DFT results

[PET-OMat-S (machine-learned potential)] VMnSr2O6 [No. 123]: bulk modulus K = 126 GPa
[RPBE] Na2SO4-V (remark: doubtful): directionally averaged hole effective mass (harmonic mean) = 4.308 m_0
[r2SCAN] TiZr2Hf2N5 [No. 71], -2% biaxial strain parallel to (010): atomic volume = 11.1 Å³ per atom
[PBEsol] FeSeS [Pmn21], +1.2% biaxial strain in the (100) plane: lowest zone-center optical phonon frequency (negative if imaginary) = 161.4 cm^-1
[GFN1-xTB (tight binding)] 6H-SiC [P63mc], -0.8% biaxial strain in the (0001) plane: atomic volume = 11.1 Å³ per atom [measured: unstrained SiC (6-layer polytype, P63mc): volume = 10.36 Å³/atom (diffraction)]
[PBEsol] Sn8AuSb [No. 21], -0.75% biaxial strain parallel to (001): mean density of states in a window of roughly ±0.2 eV centred on E_F = 0.487 states/eV per atom, strain energy = 0.645 meV per atom, half-trace of the in-plane stress tensor (compression negative) = -0.505 GPa
[PBE] Mo3Ag [No. 166]: ΔE_f = 0.58 eV/atom
[SCAN] PtSc2Li [No. 225]: atomic volume = 17.7 Å³ per atom
[PET-OMAD-S (machine-learned potential)] Ga3AlAs4 [No. 8], Cm-type order, 46% pairs of dissimilar atoms: energy relative to the Cm ordering with 42% unlike pairs = 0.314 meV per atom
[PBE] Pb6SeS5 [No. 12]: lattice parameter along the a axis = 7.401 Å, unit-cell edge length b = 12.82 Å, cell length c = 7.402 Å, ρ_calc = 7.433 g/cc, avg. NN distance r_NN = 2.996 Å, conventional-cell β = 109.5 degrees
[HSEsol] ZrSe2, freestanding sheet: VBM depth below vacuum = 6.17 eV
[LDA] TlNaF4 [No. 166]: bulk modulus K = 73 GPa